With r2SCAN, we obtain for NiRuCuZn3(0 1 0) in Amm2, orthorhombic (spin-paired calculation) a surface formation energy of 1.81 J m-2.
Calculations on β-bismuth sesquioxide with r2SCAN yield an atomic volume of 17.4 Å3/atom. Experimentally, it has a volume of 16.88 Å³/atom (diffraction).